Simulation summary

Q: What does DFT (r2SCAN) give for Al$_6$PAs$_4$Sb [P3m1, No. 156] (on the lattice of Ga6PAs4Sb) (remark: without LO-TO splitting)?
A: The highest Γ-point phonon frequency is 440 1/cm.

Task: estimate the DFT-PBEsol result for Ga2Y3N5 [R3m] (remark: without LO-TO splitting).
Answer: highest Γ-point phonon frequency 684 1/cm

Task: estimate the PET-OMAD-S (machine-learned potential) result for ordered GaP$_{0.8}$As$_{0.2}$ [I$\bar{4}$m2, No. 119] (remark: without LO-TO splitting).
Answer: highest Γ-point phonon frequency 369 1/cm

Task: estimate the SevenNet-l3i5 (machine-learned potential) result for La$_3$SnO [Pm$\bar{3}$m, No. 221] (remark: without LO-TO splitting).
Answer: highest Γ-point phonon frequency 249 1/cm

Task: estimate the DFT (r2SCAN) result for CuInSiTe3Se [P1] (remark: without LO-TO splitting).
Answer: highest Γ-point phonon frequency 366 1/cm

Q: What does PET-OMAD-S (machine-learned potential) give for cotunnite-type PbBr$_2$ (remark: without LO-TO splitting)?
A: The highest Γ-point phonon frequency is 141 1/cm.

Q: What does DFT-PBEsol give for ZrGaIn2 [I4/mmm, No. 139] (remark: without LO-TO splitting)?
A: The highest Γ-point phonon frequency is 192 1/cm.

Task: estimate the DFT-PBEsol result for Sn$_2$O$_3$ [P2$_1$/c, No. 14] (-2.25% biaxial strain in the (001) plane, other dimensions held) (remark: without LO-TO splitting).
Answer: highest Γ-point phonon frequency 659 1/cm

Task: estimate the vdW-DF3-opt2 result for CaLaS2 [P4/mmm] (remark: without LO-TO splitting).
Answer: highest Γ-point phonon frequency 278 1/cm

Task: estimate the MACE-MPA-0+D3(BJ) (machine-learned potential) result for Rb$_2$K$_2$Sr$_3$CaAs$_4$ [Fmm2, No. 42] (remark: without LO-TO splitting).
Answer: highest Γ-point phonon frequency 192 1/cm

Q: What does optPBE-vdW give for MgLa$_2$SnO$_6$ [R$\bar{3}$, No. 148] (+0.8% uniaxial strain along [0001]) (remark: without LO-TO splitting)?
A: The highest Γ-point phonon frequency is 639 1/cm.
In experiments on unstrained MgLa2SnO6 (P21/c), the highest zone-centre phonon is 668.6 cm⁻¹ (powder, Raman).

Q: What does HISS give for LaPd$_2$Si [R$\bar{3}$m, No. 166] (remark: without LO-TO splitting)?
A: The highest Γ-point phonon frequency is 291 1/cm.

Task: estimate the DFT-PBEsol result for MgCd$_2$Zn$_2$S$_5$ [Imm2, No. 44] (-0.5% biaxial strain in the (001) plane) (remark: without LO-TO splitting).
Answer: highest Γ-point phonon frequency 387 1/cm

Task: estimate the DFT (r2SCAN) result for In$_4$GaP$_2$Sb$_3$ [R3m, No. 160] (remark: without LO-TO splitting).
Answer: highest Γ-point phonon frequency 336 1/cm

Task: estimate the DFT-PBEsol result for Ag7P [Fm-3m] (remark: without LO-TO splitting).
Answer: highest Γ-point phonon frequency 186 1/cm

Task: estimate the PET-OMat-S (machine-learned potential) result for Ca$_2$Fe$_2$Ge$_2$C [C2/m, No. 12] (remark: without LO-TO splitting).
Answer: highest Γ-point phonon frequency 838 1/cm

Task: estimate the DFT-PBEsol result for BaLa$_2$Au [P4mm, No. 99] (remark: without LO-TO splitting).
Answer: highest Γ-point phonon frequency 103 1/cm

Task: estimate the hybrid DFT (HSE06) result for SrAuAs [P6$_3$/mmc, No. 194] (remark: without LO-TO splitting).
Answer: highest Γ-point phonon frequency 152 1/cm

Task: estimate the DFT (r2SCAN) result for In$_5$AlAs$_3$Bi$_3$ [P3m1, No. 156] (remark: without LO-TO splitting).
Answer: highest Γ-point phonon frequency 342 1/cm

Q: What does PET-OMat-S (machine-learned potential) give for Sr2AuN [R-3m, No. 166] (remark: without LO-TO splitting)?
A: The highest Γ-point phonon frequency is 344 1/cm.

Q: What does hybrid DFT (HSE06) give for In$_2$Al$_2$SbAs$_3$ [P$\bar{4}$m2, No. 115] (-1.5% uniaxial strain along [001]) (remark: without LO-TO splitting)?
A: The highest Γ-point phonon frequency is 354 1/cm.

Task: estimate the CHGNet 0.3.0 (machine-learned potential) result for Cr$_2$Mn [Cmcm, No. 63] (-0.8% biaxial strain in the (010) plane) (remark: without LO-TO splitting).
Answer: highest Γ-point phonon frequency 226 1/cm

Task: estimate the DFT-PBEsol result for CaC2N2Se2 [C2/c] (remark: without LO-TO splitting).
Answer: highest Γ-point phonon frequency 2021 1/cm

Task: estimate the PET-MAD-S 1.6 (machine-learned potential) result for Pb$_5$HgSe$_3$Te$_3$ [P3m1, No. 156] (remark: without LO-TO splitting).
Answer: highest Γ-point phonon frequency 135 1/cm